PBEsol predicts that Mg₂Co₃Ni₃C₂ [#115] (remark: doubtful: it includes the strain energy of another functional's geometry) has a formation energy of -0.1 eV/atom. LDA predicts that Cs₂CoS₂ [#72] (remark: doubtful: it includes the strain energy of another functional's geometry) has a formation energy of -0.9 eV/atom. PBE gives CaPbSn₂O₆ [#123] (remark: doubtful: it includes the strain energy of another functional's geometry) a formation energy of -1.6 eV/atom. PBE gives alpha-quartz silicon(IV) oxide [#154] a formation energy of -2.7 eV/atom. Experimentally, it has a formation enthalpy of -910.6 kJ/mol (298.15 K, CODATA key value). AM05 gives ordered RbBa₁.₅Sr₁.₅ [#160] a formation energy of 0.1 eV/atom. BLYP predicts that ordered Cd₀.₅Zn₂.₅Sb₂ [#111] (remark: doubtful: it includes the strain energy of another functional's geometry) has a formation energy of 0.2 eV/atom. PBEsol predicts that SnSi2 [I4/mmm] has a formation energy of 0.3 eV/atom. r²SCAN predicts that SrPbTi₂O₆ [#25] (remark: doubtful: it includes the strain energy of another functional's geometry) has a formation energy of -3.0 eV/atom. r²SCAN predicts that SrCaNb₂O₆ [#123] (remark: doubtful: it includes the strain energy of another functional's geometry) has a formation energy of -3.1 eV/atom. SevenNet-0 (machine-learned potential) gives LiHP2O6 [R32] (remark: doubtful: it includes the strain energy of another functional's geometry) a formation energy of -1.4 eV/atom. MACE-MPA-0 (machine-learned potential) gives Zr₃GeO₈ [#12] a formation energy of -3.0 eV/atom. PBE gives HfSnO₄ [#65] a formation energy of -2.6 eV/atom. r2SCAN+D4 gives LiCu₃O₂ [#166] (remark: doubtful: it includes the strain energy of another functional's geometry) a formation energy of -0.8 eV/atom. PBEsol gives ordered NbAs₀.₂₅P₀.₇₅ [#5] a formation energy of -1.0 eV/atom. PBE predicts that Sr₂TiZrO₆ [#87] (remark: doubtful: it includes the strain energy of another functional's geometry) has a formation energy of -3.2 eV/atom. PET-OMat-S (machine-learned potential) predicts that TiNiSi [#216] has a formation energy of -0.8 eV/atom. rev-vdW-DF2 predicts that ordered CrCl₁.₅I₁.₅ [#38] has a formation energy of -0.9 eV/atom. r2SCAN+rVV10 predicts that Ge₂Sb₂STe₄ [#160] (remark: doubtful: it includes the strain energy of another functional's geometry) has a formation energy of -0.1 eV/atom. revPBE gives Zr2Al3C4 [P63/mmc] (remark: doubtful: it includes the strain energy of another functional's geometry) a formation energy of -0.5 eV/atom. PBE+D3(BJ) gives CdGa₂Pb₂ [#65] a formation energy of 0.2 eV/atom. PBE predicts that MoMn2Ni [R-3m] has a formation energy of 0.1 eV/atom. PBE gives AgCu2Ni [F-43m] a formation energy of 0.2 eV/atom. PBEsol predicts that SnGe₃S₂Se₂ [#6] (remark: doubtful: it includes the strain energy of another functional's geometry) has a formation energy of -0.4 eV/atom. LAK predicts that cubic perovskite rubidium trifluoromanganate [#221] has a formation energy of -3.2 eV/atom.